Computed values

| crystal | space group | system | method | remark | result | expt. |
|---|---|---|---|---|---|---|
| monoclinic ordered Si0.5Ge0.5 | P2_1/m, #11 | -2.4% biaxial strain parallel to (001) | GFN1-xTB (tight binding) | without LO-TO splitting | highest-frequency Γ mode without LO–TO splitting 464 cm^-1 | Si0.5Ge0.5 (diamond-type random alloy, Fd-3m): highest zone-centre phonon = 490 cm⁻¹ (film, 300 K, Raman scattering) |
| orthorhombic ordered MnSe0.75Te0.25 | Pmm2, #25 | uniaxial strain ∥ [100]: -1.2% | r²SCAN | - | largest local magnetic moment (spin contribution) 4.282 μ_B | - |
| beta-GaSe | P63/mmc | +1% biaxial strain in the (0001) plane | PBE+D3(BJ) | - | strain perpendicular to the (0001) plane -0.592 % | - |
| tetragonal Ge2HfO8Zr | I-4m2, #119 | - | DFT-LDA | - | hole eff. mass (directional harmonic avg.) 2.337 m₀ | - |
| cubic AsNbSe8Tl6 | P-43m, #215 | -1% biaxial strain parallel to (001) | GGA-PBE | - | hole eff. mass (directional harmonic avg.) 1.001 m₀; total energy per atom referenced to zero strain 0.852 meV/atom; avg. in-plane stress (+ = tension) -0.386 GPa | - |
| Ir2Ni6TaSi3 | Pm | - | PET-OMat-S (machine-learned potential) | - | G_VRH 56.28 GPa; polycrystalline Young's modulus (Hill) 155.1 GPa; Poisson's ratio (Hill) 0.378; longitudinal sound velocity v_l (polycrystalline) 5.054 km s⁻¹; transverse acoustic velocity v_T in polycrystalline form 2.239 km s⁻¹; Debye temperature from elastic constants 325.5 K | - |
| orthorhombic ordered Hf0.25Zr0.75O2 | Amm2, #38 | +1% biaxial strain in (010), no Poisson relaxation | rSCAN | doubtful | hole eff. mass (directional harmonic avg.) 1.542 m₀ | - |
| orthorhombic La2NiO4 | Fmmm, #69 | shear strain of +1.5% between the [110] and [001] directions | r²SCAN | - | net magnetization 0.00 μB per atom | - |
| monoclinic Mo3N4V | P2/m, #10 | lattice fixed to that of NbMo3N4 | DFT-LDA | - | calculated band gap 0.00 eV | - |
| CdSn5S6 | Pm | - | HSE | - | calculated E_g^dir 1.308 eV | - |
| monoclinic AlAsGaP | Cm, #8 | uniaxial strain ∥ [100]: +1.5% | LAK | - | hole eff. mass (directional harmonic avg.) 0.288 m₀ | - |
| rhombohedral Ca3O8PSb | R3m, #160 | lattice fixed to that of Ca3AsPO8 | HSE06@PBE | - | calculated E_g^dir 5.311 eV | - |
| trigonal Mg6S4SeTe | P3m1, #156 | - | GGA-PBEsol | - | average electron effective mass 0.23 m₀ | - |
| InGaZnO4 | R3m | +0.8% uniaxial strain along [11-20] | PET-MAD-S 1.6+D3(BJ) (machine-learned potential) | - | volume 11.6 A^3/atom | - |
| alpha-Al2O3 | R-3c | - | GGA-PBE | - | calculated density 3.865 g/cm³; mean distance to the closest neighbouring atom 1.874 Å; lattice parameter a 4.809 Å; length of lattice vector c 13.12 Å; ⟨d⟩ from the Al site to its 6 NNs 1.933 Å | density = 3.98 g/cm³ (ceramic, sintered), a = 4.758 Å (sapphire) |
| trigonal CHfN2Zr2 | P3m1, #156 | uniaxial strain ∥ [0001]: -1.2% | PET-OMAD-S (machine-learned potential) | - | volume 11.9 A^3/atom | - |